Al$_{4}$P$_{2}$AsSb in Cm, No. 8
functional: DFT (LDA)
V/N: 22.8 A^3/atom

normal spinel Ga$_{2}$MgO$_{4}$
functional: GFN1-xTB (tight binding)
Debye temperature from elastic constants: 419.8 K

rocksalt HfN in Fm$\bar{3}$m, No. 225
functional: revPBE
electronic density of states near the Fermi level (within about 0.2 eV): 0.299 states/eV per atom
⟨v$_{F}$⟩: 11.04 10⁵ m/s

RuTi$_{2}$La$_{3}$O$_{9}$ in P4/mmm, No. 123
functional: DFT-PBEsol
calculated density: 6.976 g/cc
average nearest-neighbor distance ⟨d$_{NN}$⟩: 2.085 Å
lattice parameter a: 3.940 Å
unit-cell edge length c: 11.61 Å
mean distance d$_{avg}$ of the 6 nearest atoms from the Ru site: 1.974 Å

B2 ZrRu, on the lattice of CuZr
functional: DFT-PBEsol
electronic density of states near the Fermi level (within about 0.2 eV): 0.296 states/eV per atom
⟨v$_{F}$⟩: 6.425 10⁵ m/s
Voigt–Reuss–Hill shear modulus: 86.80 GPa
VRH Young's modulus: 228.2 GPa
elastic stiffness c11: 364.8 GPa
elastic stiffness c12: 125.3 GPa

ScYO$_{3}$ in R32, No. 155
functional: DFT-PBE
lowest Γ-point phonon frequency excluding acoustic modes (imaginary reported as negative): 156.3 cm⁻¹

GaInBAs$_{3}$ in P3m1, No. 156
functional: PET-OMAD-S (machine-learned potential)
incompressibility: 70 GPa

4H-SiC, -1.2% biaxial strain in the (0001) plane
functional: GFN1-xTB (tight binding)
V/N: 11.1 A^3/atom
measured: unstrained SiC (24-layer polytype, R3m): volume 10.37 Å³/atom (diffraction)

MnNaAs in P4/nmm, No. 129
functional: DFT-PBEsol
incompressibility: 41 GPa

PbTe in P63/mmc, -4.5% biaxial strain in the (0001) plane, other dimensions held
functional: CHGNet 0.3.0 (machine-learned potential)
lowest Γ-point phonon frequency excluding acoustic modes (imaginary reported as negative): 31.38 cm⁻¹

AuAgK$_{4}$SbAs in Cm, No. 8
functional: B3PW91
calculated min. direct gap: 2.139 eV

Mn$_{3}$GeO$_{4}$ in Cm, No. 8, +1% uniaxial strain along [010]
functional: rev-vdW-DF2
electronic density of states near the Fermi level (within about 0.2 eV): 0.455 states/eV per atom
spin polarization around the Fermi energy: -0.75 %
largest local magnetic moment (spin contribution): 4.199 μ_B
E(ε) − E(0): 0.376 meV atom⁻¹
uniaxial stress (tension positive): 1.142 GPa

Hg$_{4}$SeTe$_{3}$ in P$\bar{4}$3m, No. 215, -3.6% uniaxial strain along [111], other dimensions held
functional: Stillinger-Weber (force field)
remark: without LO-TO splitting
top zone-centre optical mode: 205 cm⁻¹

C11b WSi$_{2}$, +2% biaxial strain in the (001) plane
functional: DFT-PBE
electronic density of states near the Fermi level (within about 0.2 eV): 0.091 states/eV per atom
E(ε) − E(0): 15.87 meV atom⁻¹
direction-averaged in-plane stress σ$_{ip}$ (positive for tension): 9.248 GPa

TiF$_{3}$, freestanding sheet, +2% biaxial strain in its plane
functional: DFT-PBEsol
electronic density of states near the Fermi level (within about 0.2 eV): 1.007 states/eV per atom
spin polarization around the Fermi energy: 100 %
largest local magnetic moment (spin contribution): 0.831 μ_B

InAg$_{3}$Au in R3m, No. 160, +1.5% biaxial strain in the (0001) plane
functional: DFT-r2SCAN
electronic density of states near the Fermi level (within about 0.2 eV): 0.312 states/eV per atom
direction-averaged in-plane stress σ$_{ip}$ (positive for tension): 1.473 GPa